compound  space group  case  measured  functional  result
Pt2Si3  No. 194  -  -  r2SCAN  volume 16 Å³/atom
Sr2CoPt3Si4  No. 115  -  -  r2SCAN  calculated band gap 0.0 eV
zirconium monotelluride  No. 187  -  -  OFR2  energy of formation -1.0 eV/atom
ordered Pt2AgSe1.5S1.5  No. 156  -  -  HSE06  calculated smallest direct gap 0.980 eV
C16H8Br8GaS4Se8  C2/c  +0.5% uniaxial strain along [001]  -  rVV10  density of states within about 0.4 eV of the Fermi level 0.073 states/eV per atom
ordered BiSe1.75S0.25  No. 8  -2.4% [010] uniaxial strain  -  GFN1-xTB (tight binding)  volume 23 Å³/atom
PdCu6Ge  No. 187  -  -  r2SCAN  volume 12 Å³/atom
ordered Hf0.5Zr0.5IrCoIn  No. 115  -  -  LDA  net moment 0.2 μB/atom
AgCuZnSnSe4  C2  C2 order  AgCuZnSnSe4 (alloy, I-4): band gap = 1.12 eV (film)  r2SCAN  calculated band gap 0.2 eV
MnCl3  R-3  -  -  LDA  net moment 1.0 μB/atom
Mg4SSeTe2  P-4m2  -  -  SevenNet-l3i5 (machine-learned potential)  shear modulus (Hill average) 15.38 GPa; Young's modulus (Hill average) 40.61 GPa; elastic constant C11 65.20 GPa; elastic constant C12 20.90 GPa; elastic constant C13 30.92 GPa; elastic constant C33 44.57 GPa
Ca2TiSe4  No. 65  -  -  PBEsol  transverse speed of sound in a polycrystal 2.534 km/s; elastic Debye temperature 280.9 K